Computed values

cubic LaIrB [P213, No. 198] | GGA-PBE | E_f: -0.5 eV per atom
Mn3GeO5 [P-31m] | r2SCAN+U | E_f: -1.8 eV per atom
monoclinic Tl2Cu2O3 [C2/m, No. 12] | r2SCAN+rVV10 | E_f: -0.7 eV per atom
Li3Ba2Mg [P63/mmc] | DFT-LDA | E_f: 0.0 eV per atom
tetragonal CsCu2F5 [I41md, No. 109] | r2SCAN+rVV10 | E_f: -2.1 eV per atom
Heusler Pd2TiSn | r2SCAN meta-GGA | E_f: -0.6 eV per atom
tetragonal CdInGaTe4 [I-4, No. 82] | HSE06 hybrid DFT | E_f: -0.5 eV per atom
cubic NpNi4Zn [F-43m, No. 216] | r2SCAN meta-GGA | E_f: -0.3 eV per atom
AgHTe [P213] | r2SCAN meta-GGA | E_f: 0.1 eV per atom
tetragonal YMn4Al8 [I4/mmm, No. 139] | GGA-PBE | E_f: -0.3 eV per atom
chalcopyrite TlCuSe2 | r2SCAN meta-GGA | E_f: -0.3 eV per atom [experiment: formation enthalpy = -97.2 kJ/mol (298 K, EMF)]
tetragonal Mg12Ni2Cd3 [I4/mmm, No. 139] | r2SCAN meta-GGA | E_f: -0.1 eV per atom
orthorhombic Nb2MoAu [Ama2, No. 40] | r2SCAN meta-GGA | E_f: 0.0 eV per atom
monoclinic LiGaSi2O6 [C2/c, No. 15] | r2SCAN meta-GGA | E_f: -2.7 eV per atom
orthorhombic arsenic pentachloride [Pmmn, No. 59] | r2SCAN+D4 | E_f: -0.6 eV per atom
orthorhombic europium(II) iodide [Pnma, No. 62] | r2SCAN+rVV10 | E_f: -1.8 eV per atom [experiment: EuI2 (P21/c): formation enthalpy = -574.6 kJ/mol (298 K, Knudsen effusion)]
rhombohedral GeOS [R-3, No. 148] | r2SCAN meta-GGA | E_f: -1.0 eV per atom
tetragonal Zr2P [I4/mcm, No. 140] | r2SCAN meta-GGA | E_f: -1.1 eV per atom
hexagonal LiAgCl2 [P63mc, No. 186] | r2SCAN+rVV10 | E_f: -1.4 eV per atom
triclinic thallium antimony telluride [P-1, No. 2] | r2SCAN+rVV10 | E_f: -0.2 eV per atom
Na2CdSnSe4 [I-4] | r2SCAN+rVV10 | E_f: -0.9 eV per atom
trigonal CoIr2Pd2 [P-3m1, No. 164] | r2SCAN meta-GGA | E_f: 0.0 eV per atom
NaB3O5 [Pc] | GGA-PBE | E_f: -2.4 eV per atom [experiment: Na2B6O10 (phase not stated): formation enthalpy = -4580.6 kJ/mol, or -2.6375 eV/atom]
rhombohedral VCrB4 [R3m, No. 160] | r2SCAN meta-GGA | E_f: -0.5 eV per atom